First-principles data

HfSeH$_{2}$ (R3m, #160), -2.25% (0001) biaxial strain by HSE06 hybrid DFT => atomic volume 11.5 Å³ per atom
Rb$_{2}$HgBr$_{3}$Cl (Cm, #8) by DFT (PBEsol) => Debye characteristic temperature from elastic data 124.7 K
ScSb3S6 (R-3) by DFT (PBEsol) => atomic volume 24.9 Å³ per atom
TaCu intermetallic (Pnma, #62), at the lattice parameters of TaIr by HSE06 hybrid DFT => calculated band gap 0.00 eV
ZnGaSbTe (R3m, #160) by PET-MAD-S 1.6 (machine-learned potential) => bulk elastic modulus 46 GPa
SrCuH3 (Cmc21), at 2.5 GPa by DFT (PBEsol) (remark: doubtful) => static k value 12.2
Li$_{2}$PbBr$_{4}$ (lithium lead bromide) (C2/m, #12) by r2SCAN meta-GGA => harmonic mean of the directional hole effective masses 1.063 m_e
CdSb2PbO6 (R3) by MACE-MPA-0 (machine-learned potential) => atomic volume 17.3 Å³ per atom
Au$_{2}$Cu$_{2}$SnSb (gold copper tin antimonide) (I4mm, #107), +1% (001) biaxial strain by r2SCAN meta-GGA => lattice parameter along the a axis 4.253 Å, lattice constant c 12.35 Å, ρ 11.32 g cm⁻³, mean distance to the closest neighbouring atom 2.685 Å, shortest Sb–X distance (X in the first shell) 2.777 Å, longest center-to-vertex distance in the Sb coordination polyhedron 3.015 Å
Cr$_{8}$Al$_{3}$B (chromium aluminum boride) (P422, #89) by DFT (PBEsol) => density of states N(E) averaged over approximately E$_{F}$ ± 0.4 eV 0.950 states/eV per atom, Voigt–Reuss–Hill shear modulus 73.32 GPa, modulus of elasticity (Hill average) 195.5 GPa, single-crystal elastic constant C11 267.2 GPa, single-crystal elastic constant C12 203.9 GPa, single-crystal elastic constant C13 118.2 GPa
CdTl$_{2}$SiSe$_{4}$ (I-42m, #121) by AM05 (remark: doubtful) => calculated band gap 0.00 eV
MnRe$_{3}$Ga$_{4}$Si$_{4}$ (manganese rhenium gallium silicide) (I4mm, #107), +1.5% uniaxial deformation along [110] by DFT (PBEsol) => lowest zone-center optical phonon frequency (negative if imaginary) 103.5 cm^-1
Y$_{2}$CuAl intermetallic (Fm-3m, #225) by PET-OMAD-S (machine-learned potential) => longitudinal sound speed in the polycrystalline material 4.517 km s⁻¹, polycrystalline transverse sound velocity 2.434 km s⁻¹, Debye characteristic temperature from elastic data 289.4 K
low-pressure magnesium boronitride, at 4 GPa by DFT (PBEsol) => atomic volume 12.0 Å³ per atom; vs experiment: Mg3BN3 (P63/mmc) at ambient pressure: volume 12.46 Å³/atom (diffraction)
AgGa$_{3}$As$_{2}$S$_{2}$ (P-4m2, #115), at the lattice parameters of AgGa$_{3}$As$_{2}$Se$_{2}$ by optB88-vdW (remark: without LO-TO splitting) => highest optical phonon frequency at Γ 288 cm^-1
HfPtNiGa intermetallic (F-43m, #216) by HSE06 hybrid DFT => heat of formation -0.81 eV atom⁻¹
ZnSn2 (C2/m) by r2SCAN+D3(BJ)-ATM => heat of formation 0.24 eV atom⁻¹
Ba$_{2}$SrAs$_{2}$ (barium strontium arsenide) (P-3m1, #164), +0.75% (0001) biaxial strain by DFT-LDA => lowest zone-center optical phonon frequency (negative if imaginary) 71.40 cm^-1
MnAlIn (Imma) by DFT (PBEsol) (remark: not the ground state) => bulk elastic modulus 84 GPa
BiSbSSe$_{2}$ (P3m1, #156) by r2SCAN+D3(BJ) => electron effective mass m* 0.16 m_e
ZrRuRhGa intermetallic (F-43m, #216) by PET-OMat-S (machine-learned potential) => bulk elastic modulus 184 GPa
MgAuZn2 (P4/mmm) by SevenNet-0 (machine-learned potential) => Voigt–Reuss–Hill shear modulus 11.41 GPa, modulus of elasticity (Hill average) 32.51 GPa, single-crystal elastic constant C11 83.23 GPa, single-crystal elastic constant C12 67.11 GPa, single-crystal elastic constant C13 61.01 GPa, single-crystal elastic constant C33 104.5 GPa
CuAl$_{2}$Si (copper aluminum silicide) (P6$_{3}$/mmc, #194) by r2SCAN meta-GGA => atomic volume 15.2 Å³ per atom
RhPt intermetallic (P4/nmm, #129) by r2SCAN meta-GGA (remark: without LO-TO splitting) => highest optical phonon frequency at Γ 234 cm^-1
RbKZnO$_{2}$ (rubidium potassium zinc oxide) (I4mm, #107) by revTPSS (remark: doubtful: it includes the strain energy of another functional's geometry) => heat of formation -1.23 eV atom⁻¹
La2CoSn (R3m), +1.6% biaxial strain in the (11-20) plane by r2SCAN meta-GGA => lowest zone-center optical phonon frequency (negative if imaginary) 84.19 cm^-1
Mg$_{3}$Y$_{3}$AuSi$_{2}$ (magnesium yttrium gold silicide) (P-62m, #189) by PET-OMat-S (machine-learned potential) (remark: without LO-TO splitting) => highest optical phonon frequency at Γ 295 cm^-1
ordered Ga$_{0.5}$Al$_{0.5}$N (P-4m2, #115), at 2.5 GPa by PET-MAD-S 1.6+D3(BJ) (machine-learned potential) => atomic volume 10.7 Å³ per atom
Pb$_{2}$S$_{3}$ (lead sulfide) (R-3m, #166), at the lattice parameters of Sn$_{2}$S$_{3}$ by r2SCAN+rVV10 => lowest zone-center optical phonon frequency (negative if imaginary) 39.32 cm^-1
zirconium disulphide (R-3m, #166), +0.5% (0001) biaxial strain by PET-OMAD-S+D3(BJ) (machine-learned potential) => lowest zone-center optical phonon frequency (negative if imaginary) 28.01 cm^-1
β-trisilicon tetranitride, +0.5% (0001) biaxial strain by DFT (PBEsol) => calculated band gap 4.27 eV; vs experiment: unstrained Si3N4 (γ, spinel, Fd-3m): band gap 5.05 eV (direct)
Cs$_{3}$RbBr$_{3}$I (Amm2, #38) by WC (remark: doubtful: it includes the strain energy of another functional's geometry) => energy of mixing ΔE$_{mix}$ (reference states: Rb$_{4}$Br$_{3}$I and Cs$_{4}$Br$_{3}$I, both in space group Cmmm) 1.620 meV per atom